SevenNet-l3i5 (machine-learned potential) predicts that Ti<sub>2</sub>CoCuAl<sub>4</sub> (R-3m) ((11-20) plane strained biaxially by -0.5%) has a volume of 14.0 Å³/atom.

DFT (LDA) gives Ge2SeTe (P21/m) a volume of 23.4 Å³/atom.

DFT (PBEsol) predicts that Hf<sub>3</sub>ScBi<sub>2</sub> (P-4m2) has a volume of 23.1 Å³/atom.

hybrid DFT (HSE06) gives Mg<sub>2</sub>AgCl<sub>5</sub> (Cmcm) a volume of 23.4 Å³/atom.

DFT (r2SCAN) gives CoAg<sub>3</sub>Sn<sub>4</sub> (P-3m1) a volume of 21.2 Å³/atom.

MS0 gives sodium aluminum tungstate (NaAlW<sub>2</sub>O<sub>8</sub>) (P-3m1) a volume of 14.1 Å³/atom.

DFT (r2SCAN) predicts that Y3Cu3SeS5 (P31m) has a volume of 20.7 Å³/atom.

DFT (PBEsol) predicts that Rb<sub>2</sub>ReF<sub>6</sub> (P-3m1) has a volume of 16.5 Å³/atom.

PET-OMat-S (machine-learned potential) predicts that PtCu<sub>2</sub>Al<sub>3</sub> (P-3m1) has a volume of 13.8 Å³/atom.

CHGNet 0.3.0 (machine-learned potential) gives Ti<sub>4</sub>CrN<sub>4</sub> (I4/m) ((001) plane strained biaxially by +1.2%) a volume of 10.5 Å³/atom.

DFT (PBEsol) predicts that ordered Ta<sub>0.5</sub>Nb<sub>0.5</sub>Sn<sub>2</sub> (I422) ((110) plane strained biaxially by +3%) has a volume of 22.7 Å³/atom.

r2SCAN+rVV10 predicts that Zn<sub>2</sub>HgSe<sub>3</sub> (P1) has a volume of 22.1 Å³/atom.

HISS gives Ba<sub>2</sub>PtCu (R3m) ((0001) plane strained biaxially by -2.25%) a volume of 36.6 Å³/atom.

PET-MAD-S 1.6 (machine-learned potential) gives Fr2PdF5 (P4/mmm) (-0.5% biaxial strain in the (001) plane) a volume of 21.8 Å³/atom.

In experiments on C4H16B5NO11 (P1), the volume is 9.50 Å³/atom (120 K, diffraction). HSE06+D3 gives C4H16B5NO11 (P1) a volume of 9.2 Å³/atom.

DFT (r2SCAN) predicts that BaPtCdGa<sub>2</sub> (I-4m2) (ε_[110] = -1.5%, uniaxial) has a volume of 23.0 Å³/atom.

DFT (r2SCAN) gives bismuth oxytelluride (Bi<sub>2</sub>O<sub>2</sub>Te) (I4/mmm) ((100) plane strained biaxially by +0.8%) a volume of 20.6 Å³/atom.

DFT (r2SCAN) predicts that Pt<sub>2</sub>Pd<sub>3</sub>Cu (P4/mmm) (ε_[100] = +0.8%, uniaxial) has a volume of 14.5 Å³/atom.

DFT (r2SCAN) gives Mn<sub>2</sub>FePd<sub>9</sub> (P-3m1) a volume of 14.7 Å³/atom.

rev-vdW-DF2 gives Sn<sub>3</sub>WSe<sub>8</sub> (R-3m) a volume of 25.8 Å³/atom.

Experimentally, unstrained SnS (Pnma) has a volume of 24.19 Å³/atom (diffraction). hybrid DFT (HSE06) predicts that TlI-type tin monosulfide ((001) plane strained biaxially by +3%) has a volume of 25.6 Å³/atom.

PET-MAD-S 1.6 (machine-learned potential) predicts that Al<sub>3</sub>GaP<sub>4</sub>S<sub>12</sub>Se<sub>4</sub> (P1) has a volume of 23.9 Å³/atom.

hybrid DFT (HSE06) gives ZrAu<sub>7</sub> (Fm-3m) a volume of 18.1 Å³/atom.

DFT (r2SCAN) predicts that RhC<sub>6</sub>N<sub>6</sub>H<sub>3</sub> (P-31m) has a volume of 13.6 Å³/atom.